DFT results

Al3PAs2 in I-4m2
functional: DFT (LDA)
atomic volume: 21.5 A^3/atom

VCoNiSi in I-4m2, at 16 GPa
functional: CHGNet 0.3.0 (machine-learned potential)
atomic volume: 10.7 A^3/atom

hexagonal SrCuN (strontium copper nitride) in P63/mmc
functional: DFT-PBEsol
c44: 51.26 GPa
VRH Poisson's ratio: 0.278
longitudinal acoustic velocity (polycrystalline average): 5.135 km s⁻¹
polycrystalline transverse sound velocity: 2.847 km s⁻¹
θ_D from elastic constants: 385.2 K

rhombohedral ordered Cd0.5Zn0.5O in R3m, (0001) in-plane biaxial strain of +1%
functional: DFT-PBE
lowest Γ-point phonon frequency excluding acoustic modes (imaginary reported as negative): 63.55 cm-1

CuC2N2S2, sheet
functional: AM05
formation energy per atom: 0.38 eV per atom

orthorhombic Mn2InB2 (manganese indium boride) in Cmmm
functional: DFT-PBEsol
atomic volume: 10.2 A^3/atom

orthorhombic HfSi2 (hafnium silicide) in Fddd, in the unit cell of VSi2
functional: DFT-PBE
N(E) within ~0.2 eV of E_F: 0.264 states/eV per atom

PtBi in Pm-3m
functional: DFT-r2SCAN
remark: doubtful
average electron speed at the Fermi level: 10.76 10⁵ m/s

BaMnO3 in P63mc, -0.75% biaxial strain in the (0001) plane
functional: DFT-PBEsol
lattice parameter a: 5.598 Å
unit cell dimension c: 4.864 Å
ρ: 6.045 g/cm³
avg. NN distance r_NN: 2.078 Å
minimum first-shell distance around Ba: 2.808 Å
maximum first-shell Ba–neighbour separation r_max: 3.506 Å
measured: unstrained BaMnO3 (α, BaNiO3 type, P63mc): a = 5.672 Å (X-ray diffraction), density 6.06 g/cm³ (pycnometry)

orthorhombic Ba3Al2Si2 (barium aluminum silicide) in Immm
functional: DFT-r2SCAN
maximum first-shell Ba–neighbour separation r_max: 3.696 Å

monoclinic Al4PAs2Sb in Pm
functional: DFT-PBE
average distance from the Al site to its 4 nearest neighbors: 2.513 Å

hexagonal Ru2Hf2AsP in P-6
functional: DFT (LDA)
atomic volume: 15.0 A^3/atom

RuCo3NiSi10 in Cm, at 8 GPa
functional: DFT-r2SCAN
ρ: 5.452 g/cm³
ΔV/V_0: -3.819 %

awaruite (Ni3Fe), [111] axis strained uniaxially by +0.5%
functional: DFT-PBE
net magnetization: 1.19 Bohr magnetons per atom
measured: unstrained Ni3Fe (Pm-3m): saturation moment per atom 1.183 μB (magnetic induction)

trigonal Li2Ag4O3 (lithium silver oxide) in P-3m1
functional: SevenNet-0 (machine-learned potential)
atomic volume: 14.1 A^3/atom

orthorhombic SbTaO4 in Cmmm
functional: DFT-PBEsol
m_e*: 0.43 m_0